rev-vdW-DF2 gives Ag in Im-3m an average volume per atom of 18 Å3/atom. Experiment gives Ag (Fm-3m) a volume of 17.05 Å³/atom (293 K, diffraction).
GW (G₀W₀@PBE) gives rock-salt SrS in Fm-3m a calculated band gap of 4.0 eV. In the lab, it shows a band gap of 4.1 eV.
DFT (PBEsol) gives trigonal CoRh in P3m1 an average volume per atom of 12 Å3/atom.
HSE06@PBE gives cubic BaSe in Fm-3m (on the lattice of BaTe) a calculated band gap of 3.0 eV. Measurements on unstrained BaSe (NaCl structure, Fm-3m) find a band gap of 3.42 eV (2 K, indirect, X-Gamma).
r2SCAN meta-GGA predicts that cubic Mn3Bi4O6F6 in I-43m has a max. atomic spin moment m_s of 4.570 μB.
DFT (PBEsol) predicts that VHfSi2 in P21/m has an average volume per atom of 15 Å3/atom.
DFT (PBEsol) gives Zn2GaAl3O8 in R-3m an average volume per atom of 10 Å3/atom.
HSE06@PBE gives MgCdZn2Te4 in Cm (+0.75% biaxial strain in the (001) plane) a calculated band gap of 2.0 eV.
DFT (PBEsol) predicts that Fe12Pt3Pd in I4/mmm (-1% uniaxial strain along [001]) has an a-axis lattice constant of 5.203 Å, a unit cell dimension c of 14.59 Å, a crystal density of 11.45 g/cc, an average nearest-neighbour interatomic distance of 2.586 Å, a shortest center-to-vertex distance in the Fe coordination polyhedron of 2.583 Å and a d_max from Fe to its first coordination shell of 2.602 Å.
MACE-MPA-0 (machine-learned potential) predicts that hexagonal TaTiCo6 in P-6m2 has a bulk modulus of 206 GPa.
DFT (PBEsol) gives LiVF3 in R-3 (+1% biaxial strain in the (0001) plane, other dimensions held) a calculated band gap of 1.9 eV.
DFT-LDA predicts that Ba3Ru2O7 in I4/mmm (remark: doubtful) has a total magnetic moment per atom of 0.0 Bohr magnetons per atom.
r2SCAN meta-GGA predicts that full-Heusler VFe2Al has an average volume per atom of 11 Å3/atom.
DFT (PBE) gives tetragonal Co10B4CTe in I422 (-1% biaxial strain in the (001) plane) a total magnetic moment per atom of 0.2 Bohr magnetons per atom.
GW (G₀W₀@PBE) gives tetragonal PbTiO3 in P4mm (+0.8% biaxial strain in the (110) plane) a calculated band gap of 3.6 eV.
r2SCAN meta-GGA predicts that tetragonal CaZn3O4 in I-42m (+0.5% uniaxial strain along [100]) has a unit cell dimension c of 9.075 Å, a crystal density of 4.774 g/cc, an average nearest-neighbour interatomic distance of 2.010 Å, a shortest center-to-vertex distance in the Zn coordination polyhedron of 1.974 Å and a d_max from Zn to its first coordination shell of 1.993 Å.
GFN1-xTB (tight binding) predicts that WMo3S6Se2 in Cm (remark: doubtful: it relaxed to a cell whose proportions differ from the given one's by over 8%) has a calculated lowest direct band-gap energy E_dir of 1.292 eV.
PET-OMAD-S (machine-learned potential) predicts that YSc2In3N6 in P3m1 has an average volume per atom of 12 Å3/atom.
DFT (PBEsol) predicts that monoclinic MgCdZnO3 in Cm has an a-axis lattice constant of 11.08 Å, a lattice parameter b of 3.317 Å, a unit cell dimension c of 4.714 Å, a crystal density of 5.293 g/cc, an average nearest-neighbour interatomic distance of 2.003 Å and an interaxial angle β in the conventional cell of 115.1 deg.
r2SCAN meta-GGA gives tetragonal C3Si in P-4m2 a formation energy from the elements of 0.4 eV/atom.
DFT (PBE) gives orthorhombic SrPbTi2O6 in Pmm2 (at 12 GPa) an average volume per atom of 12 Å3/atom.
MACE-MPA-0 (machine-learned potential) predicts that Sr3Ru2O7 in I4/mmm (+2% uniaxial strain along [100]) has an energy difference ΔE with respect to the unstrained lattice of 1.869 meV/atom and a uniaxial stress (+ tensile, − compressive) of 2.213 GPa.
DFT (PBE) gives LaPd in Cmcm a near-Fermi-level density of states (DOS, window half-width ≈ 0.2 eV) of 0.786 states/eV per atom and an average band velocity magnitude at E_F of 4.761 10⁵ m/s.
r2SCAN meta-GGA gives monoclinic Ge2Sn3SiN8 in Pm (-1.5% biaxial strain in the (100) plane) an electron band mass of 0.22 m0.
PET-MAD-S 1.6 (machine-learned potential) gives PbZnSe2 in P3m1 (remark: without LO-TO splitting) a highest-frequency Γ mode without LO–TO splitting of 209 cm⁻¹.
HSE06 hybrid DFT predicts that trigonal GeC5 in P3m1 (+2.4% biaxial strain in the (0001) plane, other dimensions held) (remark: doubtful: the k-points may have missed a band edge, or a crossing of bands) has a calculated band gap of 2.3 eV.
DFT (PBEsol) predicts that tetragonal ThGeSe in I4/mmm (+1.2% uniaxial strain along [100]) has an average volume per atom of 23 Å3/atom.
r2SCAN meta-GGA gives orthorhombic InSbSe4 in Cmmm a near-Fermi-level density of states (DOS, window half-width ≈ 0.2 eV) of 0.376 states/eV per atom.
DFT (PBE) gives monoclinic GaAlSb2 in Cm (+3% uniaxial strain along [010], other dimensions held) a calculated band gap of 0.2 eV.
PBE+D2 predicts that orthorhombic VO2 in Pnma has a max. atomic spin moment m_s of 0.777 μB.
PET-OMAD-S (machine-learned potential) predicts that Al5NP4 in Imm2 has a lowest ω_opt(Γ) (< 0 if imaginary) of 103.1 cm⁻¹.
MACE-MPA-0 (machine-learned potential) predicts that rhombohedral MgAg4Cd2Sn in R-3m (-1.5% uniaxial strain along [0001]) has an average volume per atom of 20 Å3/atom.